Calculated properties

W [Im-3m], dilute Hg solute
functional: r2SCAN
W-site substitutional solution enthalpy of Hg: 3.04 eV
solution energy of Hg on the W site at saturation: 3.04 eV
misfit volume of substitutional mercury on the tungsten sublattice: 3.4 Å³
Hg_W–vacancy binding energy: 0.98 eV

matlockite-type BaIF [P4/nmm], (001) surface
functional: r2SCAN
VBM depth below vacuum: 6.99 eV

zinc-blende ZnSe
functional: r2SCAN
electronic part of the relative permittivity at the r²SCAN level: 6.39
experimental value: electronic permittivity = 5.9

Ta3Se4 [P63/m]
functional: r²SCAN+rVV10
modulus of rigidity (G): 53 GPa
Young's modulus: 132 GPa